orthorhombic Mo2NiPt (Pmm2), at a pressure of 2 GPa
functional: HSE06
calculated band gap: 0.00 eV

tetragonal YFeGa (P4/nmm), (110)-plane biaxial strain: +2%
functional: LDA
near-Fermi-level density of states (DOS, window half-width ≈ 0.2 eV): 0.775 states/eV per atom

monoclinic Nb4Pd4Si3Ge (Pm), -3.6% uniaxial strain parallel to [010]
functional: r2SCAN
lattice parameter along the a axis: 6.595 angstrom
length of lattice vector b: 3.626 angstrom
c-axis length: 7.618 angstrom
density ρ: 8.698 g/cm³
avg. NN distance rNN: 2.505 angstrom
minimum first-shell coordination distance d_min of Pd: 2.385 angstrom

tetragonal BaMg2LaCo (P4/mmm)
functional: AM05
calculated band gap: 0.00 eV

tetragonal Ni3Au2Zn3 (P-4m2), +0.75% uniaxial strain parallel to [001]
functional: r2SCAN
mean strain normal to the load axis: -0.301 %

tetragonal Ta3Ni4 (I4/mmm)
functional: PBEsol
volume per atom: 13.5 Å^3/atom

Ca2CdO3 (Immm)
functional: LDA
ΔEf: -2.59 eV per atom

tetragonal Sc2IrRuCo4C2 (I4/mmm)
functional: PET-OMat-S (machine-learned potential)
minimum optical phonon frequency ω_min at the Γ point (imaginary modes negative): 91.96 1/cm

cubic MgCoIrSn (F-43m)
functional: MACE-MPA-0 (machine-learned potential)
bulk modulus K: 142 GPa

triclinic Sr2Pb4O4BrCl3 (P1), under biaxial strain of -3% in the (001) plane, other dimensions fixed
functional: rev-vdW-DF2
directionally averaged hole effective mass (harmonic mean): 2.171 m_0
E_strain: 10.64 meV/atom
average of the two in-plane principal stresses (tension taken as positive): -2.304 GPa

tetragonal Pb2AlTaO6 (P4/mmm), same cell size and shape as Pb2FeTaO6
functional: GW (G0W0 from HSE06)
calculated direct gap Eg,dir: 3.408 eV
median photon energy of the optical transitions: 7.811 eV

MgCd3Se3Te (Amm2)
functional: PET-OMat-S (machine-learned potential)
bulk modulus K: 42 GPa

Fe3O4 (Cmcm), at 15 GPa
functional: r2SCAN
remark: not the ground state
lattice parameter along the a axis: 2.819 angstrom
length of lattice vector b: 9.503 angstrom
c-axis length: 9.610 angstrom
density ρ: 5.974 g/cm³
avg. NN distance rNN: 1.989 angstrom
minimum first-shell coordination distance d_min of Fe: 1.943 angstrom
measured: Fe3O4 (inverse spinel, Fd-3m) at ambient pressure: density = 5.2 g/cm³

AgInSeTe (R3m), -2.4% biaxial strain in the (0001) plane
functional: LAK
remark: doubtful
average Fermi velocity: 3.031 10⁵ m/s

C6H2Cl2O4 (P21/c), at 6 GPa
functional: r2SCAN
average electron effective mass: 2.41 m_0

Kr (R-3m), at 8 GPa
functional: RS-DDH+SOC
calculated direct gap Eg,dir: 10.82 eV
measured: Kr (solid, Fm-3m) at ambient pressure: band gap = 11.7 eV

trigonal Ti2Ir3Ru3 (P-3m1)
functional: r2SCAN
c33: 436.1 GPa
c44: 103.5 GPa
Voigt-Reuss-Hill Poisson ratio ν_VRH: 0.325
longitudinal sound velocity vl (polycrystalline): 5.464 km/s
S-wave velocity of the polycrystalline material: 2.783 km/s
elastic Debye temperature θD: 383.1 K

tetragonal YPd5Al4 (P4/mmm), +0.75% uniaxial strain parallel to [100]
functional: HSE06
calculated band gap: 0.00 eV

hexagonal TaMoC2 (P-6m2)
functional: MACE-MPA-0 (machine-learned potential)
VRH shear modulus G: 113.0 GPa
VRH Young's modulus: 306.9 GPa
c11: 539.5 GPa
c12: 235.5 GPa
c13: 260.6 GPa
c33: 686.9 GPa

orthorhombic YCuO3 (Pbcm)
functional: r2SCAN
directionally averaged hole effective mass (harmonic mean): 1.244 m_0
median photon energy of the optical transitions: 3.139 eV

delafossite ScCuO2 (R-3m), (0001)-plane biaxial strain: +1.5%
functional: B1WC
calculated direct gap Eg,dir: 3.678 eV
measured: unstrained ScCuO2 (3-layer polytype, R-3m): optical gap = 3.88 eV (powder, UV-vis absorption spectra)

rhombohedral ordered In0.5Al0.5Sb (R3m), (0001)-plane biaxial strain: +1%
functional: PBEsol
remark: without LO-TO splitting
top zone-centre optical mode: 305 1/cm

Mg2C3 (Pnnm), +2% biaxial strain in the (001) plane
functional: r²SCANh
calculated band gap: 2.31 eV

ZnGeO3 ilmenite, applied [0001]–[1-100] shear of +2.25%
functional: LDA
remark: doubtful
directionally averaged hole effective mass (harmonic mean): 2.396 m_0